DFT results

With PET-OMat-S (machine-learned potential), we obtain for rhombohedral MnCrC2O6 (space group No. 148) a lowest q = 0 optical phonon frequency ν_opt (minus sign if imaginary) of -210.5 cm-1. Calculations on orthorhombic Pd3Cu3Sb2 (space group No. 25) with LDA yield a volume of 14.7 Å³ per atom. With PBE, we obtain for a sheet of MnGaAlS4 (+4.5% uniaxial strain in its plane, at right angles to a shortest lattice vector) a magnetic moment of 0.65 Bohr magnetons per atom. Calculations on rutile iridium oxide with r2SCAN yield a density of electronic states g(E) within roughly 0.2 eV on either side of the Fermi level of 0.473 states/eV per atom, a GH of 107.8 GPa, a VRH-averaged elastic modulus E of 288.8 GPa, a C11 of 338.6 GPa, a C12 of 281.4 GPa and a C13 of 211.6 GPa. In the lab, Mg2Si (Fm-3m) shows a band gap of 0.77 eV (extrapolated to 0 K). Calculations on cubic magnesium silicide (space group No. 225) with HSE06@PBE yield a computed VBM–CBM gap of 0.62 eV. Calculations on orthorhombic HfNb7N8 (space group No. 65) with WC yield a volume of 10.8 Å³ per atom. With PBEsol, we obtain for tetragonal Cd2HgS3 (space group No. 119) a lowest q = 0 optical phonon frequency ν_opt (minus sign if imaginary) of 33.05 cm-1. Calculations on trigonal Ge5Si (space group No. 164) (-2% biaxial strain parallel to (0001)) with PET-OMAD-S (machine-learned potential) yield a lowest q = 0 optical phonon frequency ν_opt (minus sign if imaginary) of 38.23 cm-1. When HgTe (zinc blende, F-43m) is measured, the highest zone-centre phonon is 116 cm⁻¹ (film, 1.5 K, resonant Raman scattering). With LDA, we obtain for zinc blende mercury telluride (remark: without LO-TO splitting) an ω_max(Γ) of 116 cm-1. Calculations on monoclinic Hf2Zr4C3N3 (space group No. 12) (+2.4% biaxial strain parallel to (100)) with PBE yield a longest Zr–neighbour distance in the first coordination sphere of 2.381 Å and a relative change in the (100) interplanar spacing of -1.198 %. Calculations on orthorhombic ordered ZrGe0.5Si0.5O4 (space group No. 35) with PBEsol yield a lowest q = 0 optical phonon frequency ν_opt (minus sign if imaginary) of -32.06 cm-1. When TiO2 (Pbcn) is measured, a = 4.531, b = 5.501, c = 4.906 Å (powder, on the paper's own axes). When unstrained TiO2 (columbite TiO2-II, Pbcn) is measured, the density is 4.33 g/cm³. With PBE, we obtain for TiO2-II (space group Pbcn) (-1.5% biaxial strain in the (010) plane) a lattice parameter along the a axis of 4.514 Å, a b-axis length of 5.664 Å, a cell parameter along the c axis of 4.857 Å, a volumetric mass density of 4.272 g/cm^3, an average distance from each atom to its closest neighbor of 1.870 Å and a shortest O–X distance (X in the first shell) of 1.870 Å.